crystal	space group	system	functional	result	observed
rhombohedral HfLa2SrO6	R3	-	MACE-MPA-0 (machine-learned potential)	wavenumber of the lowest-lying optical phonon at the Brillouin zone centre (negative if imaginary) 97.19 1/cm	-
rhombohedral GeSiC2	R3m	at 15 GPa	PBEsol	average volume per atom 10.8 Å³/atom	-
PbSnTe2	R3m	+2.4% uniaxial strain along [1-100]	optB88-vdW	average volume per atom 35.3 Å³/atom	-
Rh2O3(II)-type Ga2O3	-	-	SCAN+rVV10	average volume per atom 9.4 Å³/atom	Ga2O3 (C2/m): volume = 10.44 Å³/atom (273 K, diffraction)